Simulation summary

crystal	symmetry	system	method	result	experiment
triclinic FeCN3H6S2	No. 2	-	r2SCAN+rVV10	compression modulus 20 GPa	-
monoclinic TcCuLa2O6	No. 14	-	r2SCAN+U	formation energy from the elements -2.65 eV per atom	-
orthorhombic Mn4MgGe3	No. 62	-	DFT-r2SCAN	formation energy from the elements -0.18 eV per atom	-
monoclinic CaB2H8	No. 5	-	DFT-r2SCAN	mass density 1.29 g/cc; energy above the convex hull of competing phases 146 meV per atom; cohesive energy per atom 3.27 eV per atom	CaB2H8 (phase not stated): density = 1.069 g/cm³
tetragonal IrFe2MnB2	No. 109	-	DFT-r2SCAN	atomic volume 10.2 Å³ per atom	-
monoclinic CrNbP3	No. 11	NSP calculation	r2SCAN+rVV10	mass density 5.49 g/cc; cohesive energy per atom 4.84 eV per atom; electronic DOS g(EF) 0.414 per eV per atom	-
AlBO3	I-4m2	-	DFT-r2SCAN	mass density 3.88 g/cc; energy above the convex hull of competing phases 192 meV per atom; cohesive energy per atom 6.43 eV per atom	-
β-MnO2	P42/mnm	-	DFT-HSE06	atomic volume 9.1 Å³ per atom	volume = 9.26 Å³/atom (diffraction)
tetragonal FeLi3N2	No. 122	-	DFT-HSE06	calculated band gap 3.12 eV	-
orthorhombic Fr2SbH	No. 62	-	r2SCAN+rVV10	formation energy from the elements -0.42 eV per atom	-
tetragonal SiO2	No. 87	-	DFT-r2SCAN	formation energy from the elements -2.81 eV per atom	SiO2 (alpha, P3121): formation enthalpy = -910.94 kJ/mol (298 K)
MnInSi	P4/nmm	-	DFT-r2SCAN	formation energy from the elements -0.05 eV per atom	-
hexagonal SnMn3	No. 194	double counting: fixed, kelvin: 600	r2SCAN+DMFT at 600 K with a fixed double counting	share of the density of states projected onto magnetic ions at the poorer gap edge in dynamical mean-field theory (0 if there is no gap or a wide band sets it) 0.00 %	-
tetragonal FeCu5O4	No. 119	-	DFT-HSE06	calculated smallest direct gap 2.50 eV; mass density 4.05 g/cc; energy above the convex hull of competing phases 121 meV per atom	-
orthorhombic Al2MgSiN4	No. 31	(230) face	r2SCAN+rVV10	surface energy 2.43 J m-2	-
monoclinic V2GaO6	No. 14	-	DFT-r2SCAN	magnetization M 0.11 μB/atom	-